Simulation summary

* Hg3Zn3S5Se (P3m1, no. 156): PET-OMat-S (machine-learned potential) VRH shear modulus G 22.35 GPa, VRH Young's modulus 59.06 GPa, elastic stiffness constant C11 81.62 GPa, elastic stiffness constant C12 41.39 GPa, elastic stiffness constant C13 36.21 GPa, elastic stiffness constant C33 106.5 GPa
* Ga2BP3 (Imm2, no. 44), biaxially strained by -3% in the (001) plane: PBEsol cell length a 3.481 angstrom, b 10.53 angstrom, lattice parameter c 5.312 angstrom, density ρ 4.150 g/cm3, average nearest-neighbour interatomic distance 2.080 angstrom, minimum first-shell coordination distance d_min of Ga 2.296 angstrom
* Cu3VSeS3 (R3m, no. 160), biaxially strained by +0.75% in the (0001) plane: PBE0 calculated E_g 2.78 eV
* Zr2TaNbN4 (P-6m2, no. 187), biaxially strained by +1.5% in the (11-20) plane: PET-OMat-S (machine-learned potential) atomic volume 11.6 Å^3/atom
* KS (P-62m): PBEsol atomic volume 29.6 Å^3/atom
* Li2InFeO4 (F222, no. 22): PBE cell length a 5.989 angstrom, b 5.991 angstrom, lattice parameter c 9.236 angstrom, density ρ 4.982 g/cm3, average nearest-neighbour interatomic distance 2.086 angstrom
* ordered HfS0.5Se1.5, sheet: PBE lowest optical phonon frequency at Γ (imaginary shown as negative) 31.27 cm^-1
* GeSiO4 (P63), +1.5% uniaxial strain along [0001]: rigid-ion Morse (force field) (remark: doubtful) atomic volume 19.0 Å^3/atom
* ordered Cd0.75Zn0.25Se (P3m1, no. 156), shear strain of +4.5% between the [11-20] and [1-100] directions: WC harmonic average of the effective mass of holes over crystal directions 0.190 mₑ, energy relative to the unstrained structure 2.341 meV atom⁻¹, tangential stress 0.628 GPa
* Co4Ni4Si3Ge (Pm, no. 6), -2% [010] uniaxial strain: GFN1-xTB (tight binding) energy relative to the unstrained structure 0.889 meV atom⁻¹, longitudinal stress in uniaxial tension (+) or compression (−) -1.345 GPa
* CSi9 (I-4): LDA calculated direct gap E_g,dir 1.097 eV
* Pb3ZnSSe3 (R3m, no. 160): PET-OMat-S (machine-learned potential) atomic volume 32.8 Å^3/atom
* Cd3Mg3S4Se2 (P3m1, no. 156): HSE06@PBE calculated E_g 2.06 eV
* MnFePt6 (Fm-3m, no. 225): PBEsol (remark: not the ground state) density ρ 18.45 g/cm3, average nearest-neighbour interatomic distance 2.732 angstrom, cell length a 7.727 angstrom, average distance from the Pt site to its 12 nearest neighbors 2.732 angstrom
* face-centered cubic rhodium: PBE atomic volume 14.2 Å^3/atom; vs experiment: volume = 13.75 Å³/atom (diffraction)
* Ni2GaAl2Pb5 (Imm2, no. 44): PBE atomic volume 24.5 Å^3/atom